DFT results

With PET-MAD-S 1.6 (machine-learned potential), we obtain for the (100) surface of In3Al2P5 (C2/m) (16.2 Å film) a γ_surf of 0.87 J/m². With BEEF-vdW, we obtain for ordered Mg0.2Cd0.8Se0.4Te0.6 (No. 160) an effective mass of electrons of 0.08 m_0. With r2SCAN+D3(BJ), we obtain for CdI2-type SiS2 a bulk modulus of 48 GPa. Calculations on a Zr substitutional on Y in Fe3RuY2 (No. 194) (on 1 of 12 sublattice sites) with vdW-DF2 yield a DOS near EF (about ±0.4 eV) of 1.127 states/eV per atom, a spin polarisation near the Fermi level of -19.20 %, a total magnetic moment per cell of 23.14 μB and a largest on-site spin moment of 1.561 μB. Experiment gives SnCaO3 (R-3) a = 5.487, c = 15.287 Å (diffraction). Calculations on ilmenite-type SnCaO3 with DFT (r2SCAN) yield a lattice constant a of 5.516 angstrom and a lattice constant c of 15.34 angstrom. Calculations on the (110) surface of RhNiCuGa (F-43m) (10.2 Å film) with hybrid DFT (HSE06) yield a DOS near EF (about ±0.2 eV) of 0.274 states/eV per atom. With DFT (PBEsol), we obtain for Cu3BeS4 (No. 215) a DOS near EF (about ±0.4 eV) of 0.586 states/eV per atom and a formation energy referenced to the F-43m phases of BeS and CuS of 28.00 meV atom⁻¹. Calculations on WYN3 (No. 12) with vdW-DF-cx (remark: doubtful: it includes the strain energy of another functional's geometry) yield an enthalpy of formation of -1.06 eV per atom. Calculations on the (10-10) surface of LuAgTe2 (P-3m1) (11.1 Å film) with hybrid DFT (HSE06) yield a γ_surf of 0.47 J/m². With rVV10, we obtain for a freestanding sheet of NpO2F2 (No. 166) (layer count 1) an E_vac − E_CBM of 7.14 eV. Calculations on a Sn substitutional on Sb (site 1 of 3) in Ga7As4Sb3 (No. 1) (on 1 of 6 sublattice sites) with DFT (PBEsol) (remark: doubtful) yield a substitution energy of 0.59 eV. With N12, we obtain for Pd4InSb3 (No. 44) an atomic volume of 19.8 A^3/atom. With DFT (PBEsol), we obtain for Br substituting for Te (next to 3 Hg and 1 Zn) in MgHg2ZnTe4 (R3m) (1 in 16) a calculated HOMO-LUMO gap of 0.000 eV. Calculations on Al3Mn3SiGe2 (No. 42) with DFT (r2SCAN) yield a bulk modulus of 175 GPa. With r2SCAN+D3(BJ), we obtain for a Cu substitutional on Si (site 1 of 2) in SiO2 (No. 15) (on 1 of 12 sublattice sites) a substitution energy of 10.94 eV. With mBEEF, we obtain for a Se substitutional on S (site 3 of 4) in Sn3TiS8 (No. 164) (on 1 of 24 sublattice sites) (remark: doubtful: it includes the strain energy of another functional's geometry) a substitution energy of 0.23 eV.